DFT results

compound, symmetry, system, observed, theory, remark, result
Sc3CuZn2CdSi2, "Amm2, orthorhombic", -, -, GGA-PBEsol, -, reflectance (589 nm) 55.66 %; real part of the complex refractive index at 589 nm 3.780; optical extinction coefficient at a wavelength of 589 nm 3.355; real part of the complex refractive index at 193 nm 1.107; optical extinction coefficient at a wavelength of 193 nm 2.445
Au3In5Sn, Imm2, "(100) surface, 9.2 Å film", -, MACE-MPA-0 (machine-learned potential), -, surface energy 0.50 J m-2
tetragonal strontium titanate, -, -, "band gap 3.26 eV (perovskite, single crystal, 3 K, optical absorption)", rev-vdW-DF2, -, calculated largest gap near EF 1.873 eV; calculated energy gap between occupied and unoccupied states 1.873 eV
Sc2IrNi3, R-3m, -, -, r2SCAN+rVV10, -, electronic density of states near the Fermi level (within about 0.4 eV) 0.844 states/eV per atom
ZrIn6, "Fm-3m, cubic", "indium-site silver (AgIn), substitution level 1/24", -, r2SCAN meta-GGA, -, lattice parameter a 8.853 Å; average distance from the dopant site to its 10 nearest neighbors 3.075 Å; per-atom volume change ΔV/V0 -1.435 %
NpSi2, C2/c, "neutral Si interstitial, 24-atom cell, Si-rich", -, optPBE-vdW, doubtful: it includes the strain energy of another functional's geometry, energy of formation 2.71 eV
ordered MoSe0.5Te1.5, "P2/m, monoclinic", "2D form, thickness of 4 layers", -, WC, -, electron affinity (EA) 4.16 eV
Te4O9, R-3, -, -, MS2, -, calculated largest gap near EF 2.609 eV; calculated energy gap between occupied and unoccupied states 2.609 eV
Fe3Pd5(110) surface, "P4/mmm, tetragonal", d_slab = 7.6 Å, -, GGA-PBEsol, -, work function 4.80 eV
HfNi4Al3, "P4/mmm, tetragonal", "neutral aluminum-on-hafnium antisite defect (AlHf), 32-atom simulation cell, with respect to the elemental phases", -, rev-vdW-DF2, doubtful: it includes the strain energy of another functional's geometry, energy of formation -0.03 eV
Tc2P3, -, "film with its surfaces parallel to the (100) planes, ca. 10 Å thick, outermost phosphorus exchanged for arsenic", -, HSE12, -, work function 5.07 eV
Rb2MnI6, Fm-3m, "(111) surface, 12.8 Å film", -, GGA-PBEsol, -, total magnetic moment per atom 0.33 μB/atom
ScPt2In, P4/mmm, -, -, r2SCAN meta-GGA, -, formation energy from the elements -0.99 eV per atom
Ca2ZnO3(110) surface, "Cmc21, orthorhombic", d_slab = 11.2 Å, -, HSE06 hybrid DFT, "doubtful: the cells may differ in a second way, such as a distortion that only some of them made, so their differences needn't come from the stated change", ionization energy 4.39 eV
Cr2Mn(10-11) surface, "P-3m1, trigonal", d_slab = 9.9 Å, -, r2SCAN meta-GGA, -, calculated bandgap energy 0.00 eV
FeSb4, "C2, monoclinic", -, -, r2SCAN meta-GGA, -, lattice parameter a 6.028 Å; unit-cell edge length b 12.19 Å; unit-cell edge length c 6.573 Å
Ba2AlTe4, "P21/m, monoclinic", "neutral missing tellurium atom (VTe) (site 2 of 3), calculated in a cell of 28 atoms", -, r2SCAN meta-GGA, -, average outward relaxation of the first-neighbor shell around the defect -0.504 Å; max. displacement of host atoms 0.579 Å
Ba2AuP(11-20) surface, "R3m, rhombohedral", d_slab = 6.8 Å, -, GGA-PBEsol, -, surface energy 0.59 J m-2
MoTlOCl4, "C2, monoclinic", -, -, rVV10, -, direction-averaged hole mass mh (harmonic mean) 1.124 m_0; shear modulus (VRH average) 12.23 GPa; Young's modulus (Voigt–Reuss–Hill average) 30.82 GPa; highest spin moment of any atom 0.457 Bohr magnetons; νH 0.261
2H-tungsten ditelluride, "P63/mmc, hexagonal", -, "WTe2 (6-layer polytype, Pmn21): band gap 0.03 eV (film, doped, 2 layers, 10 K, ARPES)", HISS, -, calculated largest gap near EF 1.270 eV; calculated energy gap between occupied and unoccupied states 1.270 eV
BaVAs2O8(100) surface, "C2/m, monoclinic", d_slab = 8.2 Å, -, GGA-PBEsol, -, total magnetic moment per atom 0.08 μB/atom
La2NiGa6, Fm-3m, "(111) surface, 10.2 Å film", -, r2SCAN meta-GGA, -, electronic density of states near the Fermi level (within about 0.2 eV) 0.515 states/eV per atom
Cu2HfS3, P21/m, -, -, r2SCAN+D3(BJ), doubtful, effective mass of electrons 0.94 m_0
Pt2Pd8Bi(100) surface, "C2/m, monoclinic", d_slab = 20.7 Å, -, r2SCAN meta-GGA, -, mean nearest-neighbor separation 2.726 Å; film thickness t from the outermost nuclear positions 19.78 Å; minimum atomic pair distance r_min 2.617 Å
Ti3SiCN, "P-3m1, trigonal", "neutral missing nitrogen atom (VN), 48-atom simulation cell, with respect to the elemental phases", -, r2SCAN meta-GGA, -, energy of formation 3.73 eV
RbBrF6 (rubidium hexafluorobromate), "R-3m, rhombohedral", "(11-20) surface, d_slab = 3.9 Å", -, TASK, -, electron affinity (EA) 3.48 eV
CaTlTeI, "R3m, rhombohedral", "2D form, thickness of 2 layers", -, SCAN+rVV10, -, cleavage energy 0.41 J m-2
LaAu5, P6/mmm, -, -, HSE06 hybrid DFT, -, electronic density of states near the Fermi level (within about 0.4 eV) 0.423 states/eV per atom
La3RuSn, -, "film with its surfaces parallel to the (010) planes, ~7 Å thick, indexed on the ordered crystal's axes, outermost La replaced by Ce", -, GGA-PBEsol, -, mean nearest-neighbor separation 2.592 Å; thickness excluding van der Waals radii 6.114 Å; distance from a substituent to the closest unsubstituted atom of the slab 2.164 Å
Ca3Mg2In2(001) surface, "Immm, orthorhombic", d_slab = 10.5 Å, -, GGA-PBEsol, -, work function 2.60 eV
Si4C, "C2/m, monoclinic", "neutral missing silicon atom (VSi) (site 3 of 4), calculated in a cell of 30 atoms", -, r2SCAN meta-GGA, -, electronic density of states near the Fermi level (within about 0.4 eV) 0.172 states/eV per atom
Ba2Sr2S3O, "I4/mmm, tetragonal", -, -, HSE06 hybrid DFT, -, crystal density 4.181 g/cm^3; mean nearest-neighbor separation 2.834 Å; lattice parameter a 6.145 Å; unit-cell edge length c 11.83 Å; average bond length from O to its 6 closest atoms 2.912 Å; average bond length from S to its 6 closest atoms 3.084 Å